[r2SCAN meta-GGA] spinel Ni2GeO4, gap: HSE06, wavelength: 589, thickness: 500: calculated Kane energy at the minimum direct band gap = 0.00 eV
[r2SCAN+U+rVV10] La4PdO8 [Cmmm], (021) surface (remark: perhaps lowered by a distortion): surface formation energy = 1.00 J/m^2
[r2SCAN+rVV10] PtSe [#84]: theoretical density = 11.61 g/cm^3, energy relative to competing phases = 26 meV atom⁻¹, energy of cohesion = 4.77 eV per atom
[r2SCAN meta-GGA] In3HfMg2 [#65]: cell volume per atom = 21.5 Å³ per atom
[r2SCAN meta-GGA] Sn3Zr12NiO32 [#121], non-spin-polarized: cell volume per atom = 11.2 Å³ per atom
[r2SCAN meta-GGA] LiBS2 [I-42d], (110) surface: surface formation energy = 0.31 J/m^2
[r2SCAN meta-GGA] Ni2MgSb(0001) [#194], non-spin-polarized: surface formation energy = 1.14 J/m^2
[HSE06+D3] BN [#194]: E_form = -1.34 eV per atom [lab value: formation enthalpy -254 kJ/mol (hexagonal (graphite-like))]
[r2SCAN meta-GGA] LiSbO3 [#52]: cell volume per atom = 10.8 Å³ per atom [lab value: volume 10.78 Å³/atom (diffraction)]
[r2SCAN meta-GGA] Ag2SnSe3 [Cmc21], (100) surface: valence band maximum below the vacuum level = 5.49 eV
[r2SCAN+rVV10] Mg3TeO6 [#148]: energy of the self-trapped electron level below the conduction band edge = 2.00 eV, E_ST (electron) = 0.40 eV, electron self-trapping energy at a metal or metalloid site = 0.40 eV
[r2SCANh] CrCu16Ba7O16 [#121]: magnetization M = 0.10 μB/atom
[r2SCAN meta-GGA] Sn3Ti5O [#193]: G = 69 GPa, Young's modulus E = 177 GPa
[r2SCAN meta-GGA] Nb4La6Sr5O24(20-1) [#15]: surface formation energy = 1.06 J/m^2
[r2SCAN meta-GGA] Li13Ni9O22 [P-1], (001) surface: surface formation energy = 1.12 J/m^2
[r2SCAN meta-GGA] AlSbSe3 [Cmc21], (010) surface (remark: on (010), nearest to Sb and Se): r2SCAN dissociative adsorption energy of H2 (adjacent fragments) = 0.86 eV
[r2SCAN meta-GGA] AlTaGe [#43]: G = 101 GPa, Young's modulus E = 251 GPa
[r2SCAN+rVV10] ZrAgCsTe3(010) [#63]: surface formation energy = 0.36 J/m^2
[r2SCAN meta-GGA] ZrZnN2 [#141]: G = 87 GPa, Young's modulus E = 226 GPa
[r2SCAN+rVV10] Ag8Cd4Ge3NbTe12Se4(010) [#8]: surface formation energy = 0.41 J/m^2
[r2SCAN meta-GGA] AlBi8Lu7O32(11-3) [#5] (remark: may be polar): surface formation energy = 1.08 J/m^2
[HSE06 hybrid DFT] h-InYO3: calculated smallest valence-to-conduction band separation at the same k-point = 3.90 eV, calculated band gap with SOC = 3.60 eV [lab value: band gap 3.8 eV (powder, diffuse reflectance edge)]
[r2SCAN meta-GGA] RbO6 [#15]: calculated energy band gap = 0.17 eV
[r2SCAN meta-GGA] AlNiHo [#189]: theoretical density = 7.87 g/cm^3, energy relative to competing phases = 7 meV atom⁻¹, density of states at the Fermi level = 0.76 per eV per atom